Calculated properties

As6Nb5Ta (P-6m2, No. 187) by r2SCAN meta-GGA → volume 18 Å³ per atom
HgZnS2 (P3m1), +3% uniaxial strain along [11-20] by HSE06@PBE → calculated smallest direct gap 1.401 eV
MgO2Zn (Pmmn, No. 59) by DFT (PBEsol) → lowest optical phonon at the zone centre (negative if imaginary) 132.2 cm⁻¹, mean electronic relative permittivity 4.100
AgAu2 (Immm, No. 71), (001)-plane biaxial strain: -4.5%, cell clamped out of plane by EAM (force field) → lowest optical phonon at the zone centre (negative if imaginary) 87.70 cm⁻¹
GeSi3 (Imm2), +0.5% biaxial strain in the (010) plane by Tersoff (force field) → energy relative to the unstrained cell 0.663 meV/atom, mean in-plane stress, positive in tension 1.029 GPa
Nb3V3Sn2 (R32) by MACE-MPA-0 (machine-learned potential) → shear modulus (Hill average) 54.48 GPa, Young's modulus (Hill average) 142.6 GPa, elastic constant C11 192.2 GPa, elastic constant C12 106.2 GPa, elastic constant C13 84.41 GPa, elastic constant C33 187.6 GPa
NiZr2 (I4/mcm, No. 140) by DFT (PBEsol) → lattice constant a 6.423 Å, lattice constant c 5.147 Å, density 7.543 g/cm³, mean distance to the nearest neighbour 2.676 Å, shortest distance from Ni to its first shell of neighbours 2.574 Å, longest distance from Ni to its first shell of neighbours 2.727 Å [expt.: a = 6.483, c = 5.267 Å (CuAl2 (C16) type, 298 K), density 7.234 g/cm³ (single crystal, 293 K)]
C3Fe17Sc2 (R-3m, No. 166), +2.4% axial strain in the [0001] direction by DFT (PBEsol) → lattice constant a 8.254 Å, lattice constant c 12.58 Å, density 7.219 g/cm³, mean distance to the nearest neighbour 2.026 Å, shortest distance from Fe to its first shell of neighbours 1.815 Å, longest distance from Fe to its first shell of neighbours 2.998 Å
berthierite (FeS4Sb2), at 4 GPa by r2SCAN meta-GGA → longest distance from Fe to its first shell of neighbours 2.360 Å, change in volume -7.158 %
Al5Cu3Zn2 (Cm, No. 8), -1.2% axial strain in the [001] direction by DFT (PBEsol) → volume 14 Å³ per atom
Ge3V (Pm-3n, No. 223) by PW91 (remark: doubtful) → spin polarisation near the Fermi level -14.56 %
3R-copper scandium oxide by PET-OMAD-S+D3(BJ) (machine-learned potential) → volume 12 Å³ per atom [expt.: volume 12.75 Å³/atom (diffraction)]
fluorite titanium dioxide (Fm-3m, No. 225), at 7.5 GPa by HSE06 hybrid DFT → calculated band gap 2.6 eV [expt.: TiO2 (anatase, I41/amd) at ambient pressure: band gap 3.28 eV (commercial powder, 9 m2/g)]
Ba2PCl (R-3m) by PET-OMat-S (machine-learned potential) → volume 36 Å³ per atom [expt.: volume 35.15 Å³/atom (diffraction)]
CuILi2S3Te (Cm, No. 8), (010) in-plane biaxial strain of +1% by GLLB-SC → hole mass (harmonic mean over directions) 0.724 m_e
MoO6W, sheet, biaxially strained in plane by +0.8% by DFT (PBEsol) (remark: doubtful) → mean electron effective mass 0.63 electron masses
CrN2Ti (P4/mmm, No. 123), (110) in-plane biaxial strain of +2.4% by optB86b-vdW → density of states within about 0.2 eV of the Fermi level 0.383 states/eV per atom, mean Fermi velocity 5.074 10⁵ m/s, spin polarisation near the Fermi level -5.81 %, largest spin moment on one atom 2.374 μB
AgI6K2Lu (Fm-3m, No. 225) by r2SCAN meta-GGA → mean electron effective mass 0.27 electron masses
AlAs2Ga2N (Imm2, No. 44) by MACE-MPA-0 (machine-learned potential) → volume 19 Å³ per atom
HCl (hydrogen chloride) (I4mm, No. 107), at 1 GPa by GW (G0W0@LDA) → calculated band gap 8.4 eV
C2InMgP2 (Pmm2, No. 25), at the lattice parameters of MgInB2C2 by DFT (PBEsol) → density of states within about 0.2 eV of the Fermi level 0.420 states/eV per atom
As2NaSn2 (R-3m, No. 166), (0001) in-plane biaxial strain of +0.5% by BLYP → density of states within about 0.2 eV of the Fermi level 0.376 states/eV per atom, energy relative to the unstrained cell 0.340 meV/atom, mean in-plane stress, positive in tension 0.350 GPa
CrNi3 (R-3m, No. 166), (0001) in-plane biaxial strain of -2.4% by MEAM (force field) → volume 11 Å³ per atom
GePdPtSi (Pm, No. 6) by SevenNet-0 (machine-learned potential) → formation energy -0.6 eV per atom
Al7GaN4P4 (Pm, No. 6) by DFT (PBEsol) → lattice constant a 6.008 Å, lattice constant b 3.467 Å, lattice constant c 11.47 Å, density 3.049 g/cm³, mean distance to the nearest neighbour 2.050 Å, β of the conventional cell 90.56 °
w-aluminum nitride, (0001) in-plane biaxial strain of +1.5% by MEAM (force field) → volume 11 Å³ per atom [expt.: unstrained AlN (P63mc): volume 10.43 Å³/atom (diffraction)]
cubic Laves phase dysprosium dialuminide by r2SCAN meta-GGA → density of states within about 0.2 eV of the Fermi level 2.006 states/eV per atom, spin polarisation near the Fermi level -70.73 %, largest spin moment on one atom 4.803 μB [expt.: ordered moment 9.1 μB (C15, for Dy, neutron diffraction)]
HfN6Zr5 (P2/m, No. 10) by optB86b-vdW → density of states within about 0.4 eV of the Fermi level 0.317 states/eV per atom
Nb2O8TaTi (Pm, No. 6) by DFT-LDA → density of states within about 0.4 eV of the Fermi level 0.511 states/eV per atom, largest spin moment on one atom 0.001 μB
CuLi3O12V4 (C2, No. 5) by PBE+U → net magnetic moment 0.0 μB per atom
K2Na3I5 (I4/mmm) by r2SCAN meta-GGA → volume 38 Å³ per atom
AuNi2TiZn2 (P4mm, No. 99), (100)-plane biaxial strain: -2.4%, cell clamped out of plane by DFT (PBE) → mean distance to the nearest neighbour 2.528 Å, shortest distance from Ti to its first shell of neighbours 2.540 Å, longest distance from Ti to its first shell of neighbours 2.956 Å